Simulation summary

- ReMo3S4Se4 (P3m1, trigonal): LDA near-Fermi-level density of states (DOS, window half-width ≈ 0.4 eV) 0.251 states/eV per atom, maximum site-projected spin moment 0.003 Bohr magnetons
- Ge3C (P-4m2, tetragonal): LDA formation energy from the elements 0.54 eV per atom
- molybdenum disulphide (MoS2), atomically thin sheet, biaxial in-plane strain ε = +1.6%: GFN1-xTB (tight binding) ΔE vs. the undeformed cell 5.280 meV atom⁻¹, mean in-plane stress (σxx + σyy)/2 (negative in compression) 1.650 N/m
- LuScSi2O7 (C2): r2SCAN V/N 12.0 Å^3/atom
- SnSi3 (R3m, rhombohedral), (0001) biaxial strain, ε = +0.75%: HSE06 calculated E_gap 0.57 eV
- zirconium dioxide (ZrO2) (P4_2/nmc, tetragonal): PET-OMAD-S+D3(BJ) (machine-learned potential) V/N 10.9 Å^3/atom [measured: volume = 11.16 Å³/atom (diffraction)]
- high-temperature clinopyroxene CrLiSi2O6, alternating spin-up and spin-down (001) planes: r2SCAN D_calc 3.440 g/cm³, mean nearest-neighbour distance 1.688 Å
- Fe3PtNi4 (P4/mmm), -0.5% uniaxial strain along [001]: PBEsol a-axis lattice constant 5.070 Å, c-axis lattice parameter 3.549 Å, D_calc 10.87 g/cm³, mean nearest-neighbour distance 2.503 Å, d_min(Pt–first shell) 2.535 Å, maximum distance from Pt to its first-shell neighbors 2.547 Å
- Ga6AsN5 (P31m), -0.8% biaxial strain in the (0001) plane: GFN1-xTB (tight binding) V/N 14.2 Å^3/atom
- GaLiC (P6_3/mmc, hexagonal): PBE minimum optical phonon frequency ω_min at the Γ point (imaginary modes negative) -43.78 cm-1, mean high-frequency relative permittivity 11.24, n∞ (orientational average) 3.352
- GeZr2TiO8 (C222, orthorhombic): PBEsol formation energy from the elements -2.91 eV per atom
- ZnCdTe2 (P3m1, trigonal): PBEsol D_calc 5.784 g/cm³, mean nearest-neighbour distance 2.695 Å, a-axis lattice constant 4.425 Å, c-axis lattice parameter 14.66 Å, avg. NN distance at the Te site (4 neighbors) 2.725 Å
- Bi6TeSe5 (P3m1, trigonal), (0001) biaxial strain, ε = +1%: GFN1-xTB (tight binding) V/N 27.5 Å^3/atom
- MoTa5C3N3 (P3m1, trigonal), uniaxially strained by -2% along [11-20]: LDA V/N 10.3 Å^3/atom
- CuAg2ClBr2 (P3m1, trigonal): HSE06 calculated E_gap 1.70 eV
- AgTaO3 (R-3c), -0.75% uniaxial strain along [0001]: LDA effective mass of electrons 0.44 m₀
- InAl3Cd2Se8 (C2, monoclinic): PBEsol avg. NN distance at the Cd site (4 neighbors) 2.644 Å
- Hg2Sb2Te5 (P3m1), P3m1 order with 43% unlike pairs: PBEsol V/N 29.3 Å^3/atom
- Cd6S5Te (P3m1), -2.25% biaxial strain in the (0001) plane: MACE-MPA-0 (machine-learned potential) ΔE vs. the undeformed cell 6.885 meV atom⁻¹, ⟨σ∥⟩ (tension positive) -1.784 GPa
- InGaAsSb (R3m): PBEsol D_calc 5.571 g/cm³, mean nearest-neighbour distance 2.549 Å, a-axis lattice constant 4.316 Å, c-axis lattice parameter 21.13 Å, avg. NN distance at the As site (4 neighbors) 2.596 Å
- HgMgSe2 (P6_3mc, hexagonal): PBE calculated E_gap 0.23 eV
- LiBS2 (P3m1): PBE0@PBE calculated direct gap Eg,dir 3.102 eV
- MnFePt6 (P4/mmm): PBEsol D_calc 18.45 g/cm³, mean nearest-neighbour distance 2.721 Å, a-axis lattice constant 3.862 Å, c-axis lattice parameter 7.730 Å, avg. NN distance at the Pt site (12 neighbors) 2.732 Å
- InYSi2O7 (C2, monoclinic): HSE06 calculated direct gap Eg,dir 5.243 eV